zinc-blende magnesium selenide (F-43m, No. 216); r²SCAN; ΔH_f -1.5 eV per atom [measured: MgSe (NaCl type (B1), Fm-3m): formation enthalpy -272 kJ/mol (298 K)]
Pb3As2 (R-3m); rev-vdW-DF2; ΔH_f 0.0 eV per atom
Al(CO3)F (P-6); r2SCAN+rVV10; ΔH_f -2.5 eV per atom
BaCuSbH (P4/nmm); r2SCAN+rVV10; ΔH_f -0.6 eV per atom
Zn2SnGeP4 (I-4, No. 82); r2SCAN+rVV10; ΔH_f -0.3 eV per atom
Cu2CdSiS4 (I-42m, No. 121); HSE06; ΔH_f -0.7 eV per atom
TlPaO3 (Pm-3m, No. 221); r2SCANh; ΔH_f -3.0 eV per atom
Mg2Sb3(BF4)4F9 (P3); r2SCAN+rVV10; ΔH_f -3.0 eV per atom
Cs4ZnSb2 (R-3m, No. 166); r2SCAN+rVV10; ΔH_f -0.6 eV per atom
Bi2Ti2O7 (bismuth pyrotitanate) (P2_12_12_1, No. 19); r2SCAN+rVV10; ΔH_f -2.5 eV per atom
Cs8Zn3BeTi4O16 (I-4, No. 82); r²SCAN; ΔH_f -2.4 eV per atom
MnNiZn (Cmcm, No. 63); r²SCAN; ΔH_f -0.2 eV per atom
Sr6Sn2NF (Fm-3m, No. 225); r²SCAN; ΔH_f -1.3 eV per atom
Sc2HfB6 (R-3m); r2SCAN+rVV10; ΔH_f -1.0 eV per atom
WIrB4 (Pmma, No. 51); r²SCAN; ΔH_f -0.3 eV per atom
Lu3HfN4 (Pm-3m, No. 221); PBEsol; ΔH_f -1.9 eV per atom
Zr3SnO (Cmcm, No. 63); r²SCAN; ΔH_f -1.4 eV per atom
TiNF (titanium nitride fluoride) (Pmmn, No. 59); rev-vdW-DF2; ΔH_f -2.3 eV per atom
AgGa3 (Pm-3m); r²SCAN; ΔH_f 0.1 eV per atom
AlBS3 (Cc, No. 9); r²SCAN; ΔH_f -0.8 eV per atom
CuRu2O4 (Fd-3m, No. 227); r²SCAN; ΔH_f -0.9 eV per atom
Tb4FeCr3O12 (P-1, No. 2); r2SCAN+rVV10; ΔH_f -3.2 eV per atom
tetragonal potassium azide; r²SCAN; ΔH_f -0.2 eV per atom [measured: formation enthalpy -0.33 kcal/mol]
Na2Pt (Pn-3m, No. 224); r2SCAN+rVV10; ΔH_f 0.5 eV per atom
La2LuV3O12 (C2/c, No. 15); r²SCAN; ΔH_f -3.2 eV per atom
CsReO4 (cesium perrhenate) (P2_13, No. 198); PBE0; ΔH_f -1.9 eV per atom [measured: CsReO4 (Pnma): formation enthalpy -1076 kJ/mol, or -1.859 eV/atom (298 K)]
Cu2ZnGe5P8 (C2, No. 5); r2SCAN+rVV10; ΔH_f -0.2 eV per atom
Y3N2S (P-3m1); PBEsol; ΔH_f -2.0 eV per atom
As4S4 (C2/c); r2SCAN+rVV10; ΔH_f -0.2 eV per atom [measured: formation enthalpy -134.7 kJ/mol (298.15 K, fluorine bomb calorimetry)]
Mo3Si (trimolybdenum silicide) (I-42m, No. 121); r²SCAN; ΔH_f -0.2 eV per atom [measured: Mo3Si (Pm-3n): formation enthalpy -125.2 kJ/mol (single crystal, 298 K)]
Sr3Mg2CdZn3Sb6 (Pnma, No. 62); r²SCAN; ΔH_f -0.7 eV per atom
Y2ThGe4Si8O4 (R-3m, No. 166); r²SCAN; ΔH_f -1.4 eV per atom